Simulation summary

| Formula | Space group | Case | Theory | Volume [Å³/atom] | measured |
|---|---|---|---|---|---|
| delafossite AgInO2 | R-3m | at 8 GPa | PET-OMat-S+D3(BJ) (machine-learned potential) | 14.1 | AgInO2 (R-3m) at ambient pressure: volume 14.63 Å³/atom (diffraction) |
| AlB2-type NbB2 | P6/mmm | at 8 GPa | LAK | 9.2 | - |
| rocksalt LaP | - | ε_[001] = -1.5%, uniaxial | PBE+D3 | 26.8 | unstrained LaP (Fm-3m): volume 27.18 Å³/atom (diffraction) |
| Al3PN2 | P3m1 | - | GGA-PBE | 13.5 | - |